First-principles data

Q: What does r²SCANh give for B-Ta2O5?
A: The theoretical largest energy gap near the Fermi level is 4.442 eV and the theoretical E_LUMO − E_HOMO is 4.442 eV.
Experimentally, Ta2O5 (phase not stated) has a band gap of 4.0 eV (approximate).

Task: estimate the PBE result for a neutral P antisite on the As site (site 4 of 5) in Ga2Al5P2As5 (Cm, monoclinic) (42-site supercell).
Answer: theoretical largest energy gap near the Fermi level 1.156 eV and theoretical E_LUMO − E_HOMO 1.156 eV

Task: estimate the rSCAN result for Ge3Si3N8 (P-6, hexagonal).
Answer: theoretical largest energy gap near the Fermi level 3.528 eV and theoretical E_LUMO − E_HOMO 3.528 eV

Task: estimate the HSE06@PBE result for Si6CN7 (Pm, monoclinic) (well-separated dopants).
Answer: theoretical largest energy gap near the Fermi level 2.951 eV, theoretical E_LUMO − E_HOMO 1.687 eV, total spin moment per cell 2 μ_B and maximum spin magnetic moment on a single atom 0.228 μ_B

Task: estimate the HSE06@PBE result for a neutral Se-on-S antisite (next to 3 Sn) in SnGeSSe (Pm) (32-atom cell).
Answer: theoretical largest energy gap near the Fermi level 0.938 eV and theoretical E_LUMO − E_HOMO 0.938 eV

Q: What does HSE06@PBE give for a neutral Zn antisite on the Cd site (site 2 of 2) in MgCd2ZnO4 (Pm, monoclinic) (32-site supercell)?
A: The theoretical largest energy gap near the Fermi level is 2.083 eV and the theoretical E_LUMO − E_HOMO is 2.083 eV.

Task: estimate the PBE result for MgZn3O4 (Pm, monoclinic).
Answer: theoretical largest energy gap near the Fermi level 1.202 eV and theoretical E_LUMO − E_HOMO 1.202 eV
Experimentally, Mg0.25Zn0.75O (alloy, wurtzite, P63mc) has a band gap of 3.8 eV (film, 300 K, optical absorption).

Task: estimate the GFN1-xTB (tight binding) result for a neutral S vacancy (next to 2 Mo and 1 W) in a sheet of W2MoS6 (27-atom cell).
Answer: theoretical largest energy gap near the Fermi level 1.110 eV and theoretical E_LUMO − E_HOMO 1.110 eV

Q: What does PBEsol0 give for beta-Si3N4 (P63/m, hexagonal)?
A: The theoretical largest energy gap near the Fermi level is 6.383 eV and the theoretical E_LUMO − E_HOMO is 6.383 eV.
In experiments on Si3N4 (amorphous), the band gap is 5.0 eV (stoichiometric).

Task: estimate the PBE result for Sb incorporated on the Ge sublattice in MgGeN2 (P3m1, trigonal) (at a (0001) biaxial strain of +2% (ordered structure's axes), site fraction 1/9).
Answer: theoretical largest energy gap near the Fermi level 0.243 eV and theoretical E_LUMO − E_HOMO 0.000 eV
Experiment gives MgGeN2 (Pna21) a band gap of 4.28 eV (film, optical transmittance).

Task: estimate the r²SCANh result for GaAlPAs (Pmm2, orthorhombic).
Answer: theoretical largest energy gap near the Fermi level 2.034 eV and theoretical E_LUMO − E_HOMO 2.034 eV

Task: estimate the PBE result for a neutral W vacancy in a sheet of WSSe (36-site supercell).
Answer: theoretical largest energy gap near the Fermi level 0.661 eV and theoretical E_LUMO − E_HOMO 0.174 eV

Q: What does HSE06 give for the neutral O interstitial in Mg2Si (Fm-3m, cubic) (24-site supercell)?
A: The theoretical largest energy gap near the Fermi level is 0.429 eV and the theoretical E_LUMO − E_HOMO is 0.429 eV.
In the lab, undoped Mg2Si (antifluorite, Fm-3m) shows a band gap of 0.77 eV (0 K).

Q: What does HSE06 give for P incorporated on the Si sublattice (site 5 of 5) in SnSi5C6 (P3m1, trigonal) (substituted fraction x = 1/15)?
A: The theoretical largest energy gap near the Fermi level is 1.082 eV and the theoretical E_LUMO − E_HOMO is 0.000 eV.

Task: estimate the PBE result for a neutral As vacancy (site 5 of 6) in GaAlAs2 (P3m1, trigonal) (36-site supercell) (remark: doubtful).
Answer: theoretical largest energy gap near the Fermi level 0.348 eV

Task: estimate the HSE06 result for a neutral Zr antisite on the Ti site in ZrTiS4 (P-3m1, trigonal) (24-site supercell).
Answer: theoretical largest energy gap near the Fermi level 0.803 eV and theoretical E_LUMO − E_HOMO 0.803 eV

Q: What does RPBE give for B incorporated on the Si sublattice (site 2 of 2) in HfZrSi2O8 (I-4m2, tetragonal) (25% B-doped)?
A: The theoretical largest energy gap near the Fermi level is 4.227 eV and the theoretical E_LUMO − E_HOMO is 0.031 eV.

Task: estimate the HSE06 result for a neutral Sb antisite on the Te site (3-fold site) in a sheet of Sb2Te3 (35-site supercell).
Answer: theoretical largest energy gap near the Fermi level 0.799 eV, theoretical E_LUMO − E_HOMO 0.000 eV and maximum spin magnetic moment on a single atom 0.071 μ_B

Q: What does HSE06@PBE give for PbMoO4 (C2/c, monoclinic)?
A: The theoretical largest energy gap near the Fermi level is 3.872 eV and the theoretical E_LUMO − E_HOMO is 3.872 eV.

Q: What does HSEsol give for Fe incorporated on the Mo sublattice in WMoS2Se2 (P-6m2, hexagonal) (substituted fraction x = 1/4) (remark: doubtful: the moment doesn't fit the electron count, so bands are partly filled on this k-mesh)?
A: The theoretical largest energy gap near the Fermi level is 0.423 eV, the theoretical E_LUMO − E_HOMO is 0.000 eV, the total spin moment per cell is 2.5 μ_B and the maximum spin magnetic moment on a single atom is 3.093 μ_B.
Measurements on WMoS2Se2 (alloy, P63/mmc) find an optical gap of 1.74 eV (nanostructure, UV-Vis absorbance).

Q: What does LDA+U give for As substituting for O (next to 2 Al, 1 Cu and 1 In) in Cu2InAlO4 (P2/m) (12.5% As)?
A: The theoretical largest energy gap near the Fermi level is 0.368 eV and the theoretical E_LUMO − E_HOMO is 0.000 eV.

Q: What does LAK give for Ba2LuNbO6 (Fm-3m)?
A: The theoretical largest energy gap near the Fermi level is 3.626 eV and the theoretical E_LUMO − E_HOMO is 3.626 eV.

Q: What does PBEsol give for Ge6Si (P1)?
A: The theoretical largest energy gap near the Fermi level is 0.247 eV and the theoretical E_LUMO − E_HOMO is 0.247 eV.

Task: estimate the HSE06 result for Mg7Ge7C2N12 (R-3, rhombohedral) (well-separated dopants).
Answer: theoretical largest energy gap near the Fermi level 2.645 eV, theoretical E_LUMO − E_HOMO 0.000 eV, total spin moment per cell 2 μ_B and maximum spin magnetic moment on a single atom 0.305 μ_B